First-principles data

TiHf2NbO8 (space group Pmmm) was studied in PBE (remark: doubtful: it includes the strain energy of another functional's geometry), where its E_form equals -3.14 eV per atom.
the CuO (1 0 1) surface (space group P4_2/mmc, tetragonal) (10.1-Å-thick slab) was studied in PBEsol, where its surface energy per unit area equals 0.75 J/m^2.
t-Se was studied in HSE06 (remark: doubtful: the result may owe much to the strain of another method's geometry), where its calculated electronic band gap equals 1.08 eV. Measurements on it find a band gap of 1.79 eV.
Within PBE0@PBE, a neutral Se vacancy (VSe) (next to 2 Bi and 4 Sb) in a sheet of BiSb3Se2Te4 (20-site supercell) (remark: doubtful) is found to have a calculated widest gap in the density of states around E_F of 1.004 eV.
scheelite-type PbWO4 (space group I41/a) was studied in WC, where its V/N equals 15.0 A^3/atom. As measured, it has a volume of 15.28 Å³/atom (diffraction).
Within PBE, neutral antisite Li on the Ag sublattice (LiAg) (next to 1 Bi, 3 In and 10 Li) in Li4Ag2InBi (space group R3m, rhombohedral) (32-site supercell) is found to have an average DOS within approximately ±0.4 eV of the Fermi level of 0.261 states/eV per atom.
ZrGeO4 (space group I41/a) was studied in SCAN (remark: doubtful: it includes the strain energy of another functional's geometry), where its E_form equals -2.86 eV per atom.
F substituting for O (next to 1 Ti and 1 W) in TiWO5 (space group Pmn21) (5% F) was studied in r2SCAN, where its average DOS within approximately ±0.4 eV of the Fermi level equals 0.102 states/eV per atom.
Within SCC-DFTB+LJ (tight binding), a neutral single vacancy (VC) (site 1 of 2) in graphite (C) (space group P6_3/mmc, hexagonal) (36-site supercell) is found to have a total spin magnetic moment of the cell of 1.931 Bohr magnetons and a largest single-site spin moment (m_max) of 0.424 Bohr magnetons.
Within PET-OMat-S+D3(BJ) (machine-learned potential), a neutral Al vacancy (VAl) (4-fold site) in Al2CS (space group R3m, rhombohedral) (28-atom supercell, -2% in-plane biaxial strain, (0001)-oriented in the ordered crystal's frame, pure-element reservoirs) is found to have a defect formation energy of 3.98 eV.
A nanosheet of Hf2TaS2Se4 (space group Cm, monoclinic) (thickness 1 layer) was studied in PBE+D3(BJ), where its average DOS within approximately ±0.2 eV of the Fermi level equals 0.310 states/eV per atom.
the TlGaSe2 (1 0 0) surface (space group I4/mcm, tetragonal) (3.9-Å-thick slab) was studied in LDA, where its calculated E_g^dir equals 0.890 eV.
Bi4PO4Cl (space group C2/m, monoclinic) was studied in PBE, where its softest optical mode frequency at q = 0 (negative if unstable) equals -31.69 cm^-1.
A neutral single vacancy (VAl) (site 1 of 2) in dhcp Al (36-atom simulation cell, with respect to the elemental phases) was studied in MEAM (force field), where its defect formation energy equals 0.65 eV.
Ga2AlInO6 (space group R3) was studied in HSE06@PBE, where its calculated electronic band gap equals 4.00 eV.
Within PBEsol, the MoWSi4 (1 0 0) surface (space group Cmmm, orthorhombic) (9.0-Å-thick slab) is found to have an average DOS within approximately ±0.2 eV of the Fermi level of 0.456 states/eV per atom.
Within EAM (force field), the C14 TaCo2 (10-10) surface (8.1-Å-thick slab) is found to have a surface energy per unit area of 2.35 J/m^2.
Within optB86b-vdW, the HfNbO4 (0 1 0) surface (space group Pmmn, orthorhombic) (7.2-Å-thick slab) (remark: doubtful: the gap is so narrow that the bands may be crossed or inverted) is found to have a calculated E_g^dir of 0.141 eV.
Within PBE+D3, Sb substituting for S in demicheleite-(Cl) (BiSCl) (space group Pnma) (1 in 8) is found to have a total spin magnetic moment of the cell of 0.999 Bohr magnetons and a largest single-site spin moment (m_max) of 0.388 Bohr magnetons.
Within PBEsol, the Mg2SSe (11-20) surface (space group P3m1, trigonal) (10.3-Å-thick slab) is found to have an electron affinity (EA) of 3.14 eV.
Within PBEsol, CdCrTe2 (space group R3m, rhombohedral) is found to have a V/N of 31.2 A^3/atom.
Within PBE, the (110) surface of Ti2N2O (space group Cmc21) (15.6 Å film) (remark: doubtful: the cells may differ in a second way, such as a distortion that only some of them made, so their differences needn't come from the stated change) is found to have an E_vac − E_VBM of 3.78 eV.
Ga substituting for Sn in α-SnS (space group Pnma) (25% Ga) was studied in r2SCAN, where its calculated highest occupied to lowest unoccupied eigenvalue gap equals 0.000 eV.
La substituting for Zr (LaZr) in Ba2ZrSnO6 (space group P4/mmm, tetragonal) (1 of 4 replaced) was studied in r2SCAN, where its calculated widest gap in the density of states around E_F equals 4.010 eV and its calculated highest occupied to lowest unoccupied eigenvalue gap equals 0.000 eV. Measurements on undoped BaZr0.5Sn0.5O3 (alloy, Pm-3m) find a band gap of 4.2 eV (UV-vis diffuse reflectance at room temperature).